Computed values

We ran DFT-PBEsol on ordered W₁.₅Mo₀.₅Ru (space group No. 65) (in the unit cell of Nb₃MoRu₂) and found that its density of states within about 0.2 eV of the Fermi level is 0.943 states/eV per atom, its Drude plasma energy (mean over directions) is 4.184 eV and its resistivity times mean free path, ρλ (mean over directions) is 10.39 10⁻¹⁶ Ω m².
We ran r²SCAN50 on ZrSn₃S₇Se (space group No. 156) and found that its calculated band gap is 3.87 eV.
When PSeCl (space group No. 11) is calculated with rVV10, the lowest optical phonon at the zone centre (negative if imaginary) is -69.61 cm⁻¹.
When TiReSSe3 (space group P3m1) is calculated with r²SCAN+rVV10, the formation energy is -0.73 eV/atom.
We ran DFT-HSE06 on Pb₂CuO₄ (space group No. 139) and found that its density of states within about 0.2 eV of the Fermi level is 0.241 states/eV per atom.
When MgAl₂Se₄ (space group No. 97) is calculated with DFT-r2SCAN, the volume is 23.7 Å³/atom.
When YSc₃Al₄Si₄ (space group No. 8) is calculated with r²SCAN-L, the density of states within about 0.4 eV of the Fermi level is 0.325 states/eV per atom.
We ran MEAM (force field) on B2 NiMn and found that its volume is 11.7 Å³/atom. As measured, it has a volume of 13.23 Å³/atom (diffraction).
When sinoite (disilicon dinitride oxide) (+4.5% isotropic strain within the (001) plane) is calculated with DFT-HSE06, the calculated band gap is 5.91 eV.
When MgSnS3 (space group R-3) is calculated with rVV10, the elastic constant C13 is 40.82 GPa, the elastic constant C33 is 100.4 GPa, the elastic constant C44 is 22.73 GPa and the Poisson's ratio (Hill average) is 0.319.
We ran DFT-r2SCAN on AgPt₃ (space group No. 47) and found that its transverse speed of sound in a polycrystal is 1.665 km/s and its elastic Debye temperature is 223.7 K.
We ran DFT-PBEsol on KMgAgTe₂ (space group No. 119) and found that its static dielectric constant is 13.1.
When CrFeB2 (space group Amm2) is calculated with DFT-r2SCAN, the formation energy is -0.35 eV/atom.
When ordered MgS₀.₅Te₀.₅ (space group No. 156) is calculated with DFT-HSE06 (remark: without LO-TO splitting), the highest zone-center phonon frequency is 368 cm-1.
We ran DFT-r2SCAN on Li₅Cu₃ (space group No. 123) (in the unit cell of Au₅Cu₃) and found that its calculated band gap is 0.00 eV.
We ran DFT-HSE06 on TiAgF₆ (space group No. 2) and found that its calculated band gap is 2.58 eV.
When Cu2MnGeSe4 (space group I-42m) is calculated with PET-OMat-S (machine-learned potential), the volume is 22.8 Å³/atom.
We ran DFT-PBEsol on PbGe2Si2 (space group R3m) and found that its density of states within about 0.2 eV of the Fermi level is 0.091 states/eV per atom, its shear modulus (Hill average) is 35.36 GPa, its Young's modulus (Hill average) is 88.77 GPa, its elastic constant C11 is 110.3 GPa, its elastic constant C12 is 38.91 GPa and its elastic constant C13 is 30.79 GPa.
When NiPt₅Cu₄Ga₂ (space group No. 12) (under 12 GPa) is calculated with DFT-PBEsol (remark: without LO-TO splitting), the highest zone-center phonon frequency is 272 cm-1.
When Ga₄In₂PSb₅ (space group No. 156) is calculated with DFT-PBEsol, the lowest optical phonon at the zone centre (negative if imaginary) is 25.04 cm⁻¹.
When In2Ga2BAs5 (space group I-4m2) (+1.5% uniaxial strain along [110]) is calculated with DFT-PBEsol, the energy relative to the unstrained cell is 1.041 meV/atom and the uniaxial stress, positive in tension is 1.001 GPa.
We ran r²SCAN+rVV10 on ordered Hf₀.₅Ti₀.₅SeTe (space group No. 156) and found that its formation energy is -1.15 eV/atom.
We ran r²SCAN+SOC on Pb₂CdSeSTe (space group No. 8) and found that its mean electron effective mass is 0.25 m_e.
We ran MACE-MPA-0 (machine-learned potential) on CsKNaP (space group No. 164) and found that its volume is 35.9 Å³/atom.